Simulation summary

| Crystal | Symmetry | Case | Theory | Remark | Result | experiment |
|---|---|---|---|---|---|---|
| SnSi4C5 | P3m1 | +1.6% biaxial strain in the (0001) plane | GLLB-SC | - | theoretical Eg^dir 3.127 eV | - |
| copper antimony diselenide | R-3m | - | DFT (PBEsol) | - | volume 21 Å^3/atom | - |
| CsKH4SO5 | Cm | - | DFT (PBE) | - | volume 16 Å^3/atom | - |
| Cd2InGaO5 | P63/mmc | ε_biax = +0.8% in the (10-10) plane | MACE-MPA-0 (machine-learned potential) | - | energy difference ΔE with respect to the unstrained lattice 0.958 meV atom⁻¹; half-trace of the in-plane stress tensor (compression negative) 1.361 GPa | - |
| TaVO5 | P21/m | +3% biaxial (010) strain at constant perpendicular cell length | r2SCAN meta-GGA | - | reciprocal of the direction-averaged inverse hole effective mass 2.570 m₀; energy difference ΔE with respect to the unstrained lattice 21.98 meV atom⁻¹; half-trace of the in-plane stress tensor (compression negative) 8.564 GPa | - |
| Ti4AlN5 | R-3m | - | MACE-MPA-0 (machine-learned potential) | - | bulk modulus B0 238 GPa | - |
| YCuOSe | R3m | - | MACE-MPA-0 (machine-learned potential) | - | elastic stiffness c44 13.04 GPa; Poisson's ratio νH in the Hill approximation 0.377; longitudinal sound speed in the polycrystalline material 4.294 km/s; vt (polycrystal) 1.906 km/s; Debye temperature derived from elastic moduli 243.2 K | - |
| Ba2ZrTiO6 | Fm-3m | - | PBE+U | doubtful: it includes the strain energy of another functional's geometry | ΔE relative to P4mm -5.30 meV atom⁻¹ | - |
| BaTi2HfO6 | I-42m | - | SevenNet-0 (machine-learned potential) | - | formation enthalpy -2.9 eV/atom | - |
| delta-tungsten mononitride | - | ε_biax = -1.5% in the (11-20) plane | DFT (PBEsol) | - | relative change in the (11-20) interplanar spacing 1.138 % | - |
| CsPbBr2Cl | P4/mmm | ε_biax = -0.8% in the (100) plane | DFT (PBEsol) | - | CBM effective mass 0.19 m₀ | - |
| Ge2N2O | Cc | under uniaxial strain of -0.5% in the [010] direction | DFT (PBEsol) | - | volume 13 Å^3/atom | unstrained Ge2N2O (Cmc21): volume 13.68 Å³/atom (diffraction) |
| Ni6CuAl | P4/mmm | - | DFT (PBE) | - | electronic density of states near the Fermi level (within about 0.2 eV) 1.022 states/eV per atom; near-EF spin polarization -40.80 %; largest local magnetic moment (spin contribution) 0.456 μB | - |
| HfTi2VO8 | Cm | +1.5% biaxial strain in the (001) plane | SevenNet-0+D3(BJ) (machine-learned potential) | - | volume 13 Å^3/atom | - |
| CdZnSn2O6 | R3 | under uniaxial strain of -1.5% in the [11-20] direction | HSE06@PBE | - | theoretical Eg^dir 3.011 eV | - |
| B12PbGe | P4/mmm | - | DFT (PBE) | - | theoretical Eg^dir 0.491 eV | - |